Calculated properties

HSE gives RbScSnO4 (space group C2/m) a V/N of 16.8 Å3/atom.

r²SCAN predicts that In3CrO6 (space group R-3) has a V/N of 12.2 Å3/atom.

Experiment gives ZrIrSn (P-62m) a volume of 18.88 Å³/atom (diffraction). r²SCAN predicts that ZrIrSn (space group P-62m) has a V/N of 19.3 Å3/atom.

r2SCAN+rVV10 predicts that InNb3O9 (space group Pc) has a V/N of 12.8 Å3/atom.

Experiment gives Li2Pt (P6/mmm) a volume of 13.52 Å³/atom (diffraction). r²SCAN gives Li2Pt (space group P6/mmm) a V/N of 13.3 Å3/atom.

r²SCAN predicts that InNbS2 (space group P-6m2) has a V/N of 20.8 Å3/atom.

As measured, Ni6MnO8 (Fm-3m) has a volume of 9.60 Å³/atom (diffraction). r2SCAN+U gives murdochite-type Ni6MnO8 (space group Fm-3m) a V/N of 9.7 Å3/atom.

r²SCAN predicts that Ho3N2 (space group R-3m) (nonmagnetic calculation) has a V/N of 17.9 Å3/atom.

In the lab, InNbO4 (P2/c) shows a volume of 11.96 Å³/atom (diffraction). HSE06+D3 predicts that InNbO4 (space group P2/c) has a V/N of 11.8 Å3/atom.

In experiments on KGa3 (I-4m2), the volume is 24.30 Å³/atom (diffraction). r2SCAN+rVV10 predicts that KGa3 (space group I-4m2) has a V/N of 23.4 Å3/atom.

r²SCAN predicts that Ni2PtB (space group Cmcm) has a V/N of 10.4 Å3/atom.

r²SCAN gives Li2Pd2Ge (space group Immm) (no spin) a V/N of 15.8 Å3/atom.

r²SCAN gives KLi4Pb8 (space group I4/mmm) a V/N of 27.5 Å3/atom.

r2SCAN+D4 gives AlSe (space group R3m) a V/N of 25.1 Å3/atom.

r²SCAN predicts that HfTi2N3 (space group P-3m1) has a V/N of 10.2 Å3/atom.

As measured, Th2SbN2 (I4/mmm) has a volume of 22.25 Å³/atom (diffraction). r²SCAN gives Th2SbN2 (space group I4/mmm) a V/N of 22.8 Å3/atom.